Q: What does optB88-vdW give for NbVFe (space group Imma, orthorhombic) (remark: doubtful: it includes the strain energy of another functional's geometry)?
A: The E_f is -0.18 eV per atom.

Task: estimate the r²SCAN+SOC result for ZrNbW (space group Imma).
Answer: electronic density of states near the Fermi level (within about 0.4 eV) 1.057 states/eV per atom

Q: What does PBEsol give for Ba2Al (space group I4/mmm) (remark: without LO-TO splitting)?
A: The ω_max(Γ) is 173 1/cm.

Task: estimate the r2SCAN result for Ag2SnF6 (space group P-31m, trigonal) (lattice parameters set to Na2SnF6 values).
Answer: theoretical smallest valence-to-conduction band gap at the same k-point 1.705 eV

In the lab, unstrained NbN (P63/mmc) shows a volume of 10.55 Å³/atom (diffraction).
Q: What does PET-OMat-S (machine-learned potential) give for δ′-NbN (space group P63/mmc, hexagonal) ((11-20) in-plane biaxial strain of +1%)?
A: The mean atomic volume is 11.1 Å³/atom.

Q: What does PBEsol give for GaAl6P7 (space group I-4m2, tetragonal)?
A: The E_f is -0.55 eV per atom.

Task: estimate the bond-order (force field) result for hexagonal CdTe (uniaxial strain ε = +1% along [0001]).
Answer: lowest zone-center optical phonon frequency (negative if imaginary) 46.47 1/cm

Task: estimate the vdW-DF-C09 result for Sr2LaFeRu2O9 (space group P-3m1, trigonal).
Answer: net spin moment 0.60 μ_B/atom

Task: estimate the DD-PBE0+SOC result for LiH4WNS4 (space group I-4, tetragonal).
Answer: theoretical E_gap 3.33 eV

Q: What does HSE06 give for Ca3GeO5 (space group P-43m, cubic)?
A: The lowest zone-center optical phonon frequency (negative if imaginary) is 147.9 1/cm.

Q: What does r2SCAN give for Sn2PbSi (space group P-6m2, hexagonal) (uniaxial strain ε = -2% along [0001])?
A: The mean atomic volume is 32.1 Å³/atom.

Q: What does SevenNet-l3i5 (machine-learned potential) give for SrOs2O6 (space group P-31m) (+1.5% biaxial strain in the (0001) plane)?
A: The mean atomic volume is 14.6 Å³/atom.

Q: What does PET-OMat-S (machine-learned potential) give for CsInCl2 (space group C2/c, monoclinic) (remark: doubtful: it relaxed to a cell whose proportions differ from the given one's by over 8%)?
A: The lowest zone-center optical phonon frequency (negative if imaginary) is 22.31 1/cm.

Task: estimate the HSE06 result for IrNi (space group P4/mmm, tetragonal) (remark: doubtful: it includes the strain energy of another functional's geometry).
Answer: E_f 0.15 eV per atom

Q: What does PBEsol give for ordered GaP0.4As0.6 (space group R3m, rhombohedral)?
A: The lowest zone-center optical phonon frequency (negative if imaginary) is 45.87 1/cm, the mean κ_lat (T = 300 K) is 29.33 W/mK, the κL perpendicular to c at room temperature is 32.33 W/mK and the directionally averaged lattice thermal conductivity at room temperature without isotope scattering is 29.97 W/mK.

Task: estimate the HSE06 result for ordered Cd0.5Hg0.5O (space group P4/mmm, tetragonal).
Answer: theoretical E_gap 0.00 eV

Task: estimate the PBEsol result for Lu2YAlO6 (space group R-3, rhombohedral).
Answer: lowest zone-center optical phonon frequency (negative if imaginary) 118.1 1/cm, average electronic part of the relative permittivity 4.213, mean κ_lat (T = 300 K) 8.312 W/mK, κL perpendicular to c at room temperature 9.498 W/mK, lattice contribution to the c-axis thermal conductivity at room temperature 5.939 W/mK and directionally averaged lattice thermal conductivity at room temperature without isotope scattering 8.313 W/mK

Task: estimate the HSE06 result for FeCu2Al4 (space group I4/mmm, tetragonal) (remark: without LO-TO splitting).
Answer: ω_max(Γ) 384 1/cm

Measurements on BP (F-43m) find a volume of 11.68 Å³/atom (diffraction).
Task: estimate the r2SCAN result for zinc-blende BP (space group F-43m).
Answer: mean atomic volume 11.7 Å³/atom

Q: What does r2SCAN give for Nb2GeC MAX phase (space group P63/mmc, hexagonal) (lattice parameters set to Nb2AuC values)?
A: The electronic density of states near the Fermi level (within about 0.2 eV) is 0.482 states/eV per atom.

Q: What does HSE12s give for CaAuZn2Si (space group I4mm, tetragonal)?
A: The lowest zone-center optical phonon frequency (negative if imaginary) is 89.91 1/cm.

Task: estimate the PBEsol result for ordered Sc3Ta0.5Nb0.5O (space group Fm-3m, cubic).
Answer: theoretical E_gap 0.00 eV

Task: estimate the HSE06+BSE result for Al3BN4 (space group P-43m) (at 4.5 GPa).
Answer: n at 589 nm including e–h interaction 2.213

Task: estimate the PBEsol result for FeCo4Ge3 (space group P4/mmm, tetragonal).
Answer: C13 142.1 GPa, C33 248.4 GPa, C44 44.93 GPa, maximum spin magnetic moment on a single atom 2.824 μ_B and Poisson's ratio (Voigt–Reuss–Hill average) 0.401